Calculated properties

TaC (space group F-43m) / r2SCAN+rVV10 / volume 13.9 Å³ per atom [measured: TaC (Fm-3m): volume = 11.04 Å³/atom (diffraction)]
rhombohedral Cd₃Zn₂O₅ (space group R3̄m, No. 166), +2% [0001] uniaxial strain, lateral dimensions fixed / DFT-PBE / energy relative to the unstrained cell 3.346 meV/atom / uniaxial stress, positive in tension 4.365 GPa
tetragonal SrPbSnTiO₆ (space group I4̄, No. 82), +0.75% biaxial strain parallel to (100) / DFT-PBE / hole mass (harmonic mean over directions) 1.181 m_e
trigonal AlWCAs (space group P3m1, No. 156) / WC / density of states within about 0.2 eV of the Fermi level 0.534 states/eV per atom / mean Fermi velocity 6.575 10⁵ m/s
rhombohedral Ag₃AsSe₃ (space group R3c, No. 161), +0.75% biaxial strain parallel to (0001) / mBJ (remark: doubtful: the k-points may have missed a band edge, or a crossing of bands) / mean electron effective mass 0.76 electron masses
Hf₂TiSe₆, 2D sheet, uniaxial Δa/a_0 = -1%, with a the shortest lattice vector / DFT-PBEsol / work function 5.27 eV
trigonal Al₃PAs₂ (space group P3m1, No. 156) / SevenNet-l3i5 (machine-learned potential) / bulk modulus 73 GPa
monoclinic InAlO₃ (space group Cm, No. 8) / DFT-PBE / shortest distance from Al to its first shell of neighbours 1.812 Å / longest distance from Al to its first shell of neighbours 2.061 Å
tetragonal BaSrZr₂O₆ (space group P4/mmm, No. 123), -1.6% biaxial strain parallel to (110) / HSE06@PBE / calculated smallest direct gap 5.299 eV
WTiMoS₆, 2D sheet, +1% in-plane uniaxial strain perpendicular to the shortest lattice vector, other dimensions fixed / DFT-PBE / ionization potential 6.12 eV
cubic TiSiO₄ (space group F4̄3m, No. 216), same cell size and shape as SnSiO₄ / PBE+U / calculated band gap 3.63 eV
trigonal Hg₂STe (space group P3m1, No. 156), +1% biaxial strain parallel to (0001) / DFT-r2SCAN / lattice constant a 4.473 Å / lattice constant c 14.35 Å / density 7.489 g/cm³ / mean distance to the nearest neighbour 2.671 Å / shortest distance from Te to its first shell of neighbours 2.802 Å / longest distance from Te to its first shell of neighbours 2.847 Å
monoclinic TiTaGeSi₃ (space group C2, No. 5), -3.6% biaxial strain parallel to (100) / DFT-PBE / density of states within about 0.2 eV of the Fermi level 0.265 states/eV per atom / energy relative to the unstrained cell 47.25 meV/atom / mean in-plane stress, positive in tension -14.95 GPa
orthorhombic Ca₃GeS (space group Imma, No. 74), -4.5% [010] uniaxial strain / DFT (LDA) / energy relative to the unstrained cell 10.10 meV/atom / uniaxial stress, positive in tension -2.785 GPa
Ge3Si3N8 (space group Pm), +1% biaxial strain in the (100) plane / DFT-PBE / lattice constant a 7.868 Å / lattice constant b 3.055 Å / lattice constant c 8.002 Å / density 4.135 g/cm³ / mean distance to the nearest neighbour 1.784 Å / shortest distance from Ge to its first shell of neighbours 1.840 Å
trigonal AlB₂P₃ (space group P3m1, No. 156), +1% [0001] uniaxial strain / HSE06@PBE / calculated band gap 0.83 eV
triclinic NaMnP₂O₇ (space group P1̄, No. 2) / PBE+U / net magnetic moment 0.36 μB per atom
triclinic Sn₄SSe₃ (space group P1̄, No. 2) / DFT-HSE06 (remark: doubtful: it includes the strain energy of another functional's geometry) / energy relative to the Pm order 7.404 meV/atom
layered Li₂MnO₃, -1.5% [100] uniaxial strain / DFT-PBEsol (remark: not the ground state) / volume 8.0 Å³ per atom [measured: unstrained Li2MnO3 (C2/m): volume = 8.24 Å³/atom (diffraction)]
CsPt2Te3 (space group R-3m) / LAK / mean electron effective mass 0.28 electron masses
orthorhombic CsNbWO₆ (space group Imma, No. 74) / DFT-r2SCAN / hole mass (harmonic mean over directions) 1.584 m_e
rhombohedral Mg₃Al₂O₆ (space group R3m, No. 160), -1.6% biaxial strain parallel to (0001) / rigid-ion Morse (force field) / energy relative to the unstrained cell 5.494 meV/atom / mean in-plane stress, positive in tension -5.391 GPa
orthorhombic BiSbO₂Se₂ (space group Cmmm, No. 65) / BLYP / density of states within about 0.2 eV of the Fermi level 0.489 states/eV per atom
monoclinic IrPtNi₂Si₄ (space group Pm, No. 6), +2% biaxial strain parallel to (100) / MACE-MPA-0 (machine-learned potential) / energy relative to the unstrained cell 8.462 meV/atom / mean in-plane stress, positive in tension 4.863 GPa